First-principles data

compound  space group  system  functional  remark  result  measured
Ta4GeSiN2  P-6m2, #187  in the unit cell of V4GeSiN2  r²SCAN  -  DOS within ~0.2 eV of EF 0.492 states/eV per atom  -
Nb7Au  P4/mmm, #123  P = 4 GPa  HSE06  without LO-TO splitting  highest phonon wavenumber at q = 0 (without LO–TO splitting) 256 cm^-1  -
Mg2LuAg  F-43m  -  PET-OMAD-S (machine-learned potential)  without LO-TO splitting  highest phonon wavenumber at q = 0 (without LO–TO splitting) 243 cm^-1  -
Mg3La3Zn2Al  P-62m, #189  -  HSE06  -  formation energy per atom -0.3 eV/atom  -
Ba3Hf2O7  I4/mmm, #139  -  HSE06  without LO-TO splitting  highest phonon wavenumber at q = 0 (without LO–TO splitting) 679 cm^-1  -
TiIrRhSn  I-4m2, #119  -  RPA@r2SCAN  -  formation energy per atom -0.7 eV/atom  -
FeC2N2S2  P-1  -  MS1  -  maximum site-projected spin moment 3.448 μB  FeC2N2S2 (C2/m): ordered moment = 4.95 μB (for Fe, 10 K, neutron powder diffraction)
Cd2STe  R-3m, #166  P = 2 GPa  r2SCAN+rVV10  -  frequency of the lowest Γ-point optical mode (negative values denote imaginary frequencies) 65.85 cm^-1  -
Mn3Pb  P6_3/mmc, #194  -  SevenNet-0 (machine-learned potential)  -  C44 28.65 GPa; ν (Hill average) 0.261; aggregate compressional wave velocity VP 3.553 km s⁻¹; vt (polycrystal) 2.021 km s⁻¹; θD from elastic constants 260.8 K  -
MgTiRhAl  F-43m, #216  -  PBEsol  -  harmonic average of the effective mass of holes over crystal directions 1.039 m_0; polycrystalline shear modulus in the Voigt-Reuss-Hill approximation 64.65 GPa; E_Hill 168.1 GPa; C11 182.1 GPa; C12 118.9 GPa  -
Nb6CN2  P-31m, #162  -  SevenNet-0 (machine-learned potential)  -  bulk elastic modulus 256 GPa  -
SrCu2Te2  I4/mmm  -  LDA (VWN)  -  average electron effective mass 0.21 m_0  -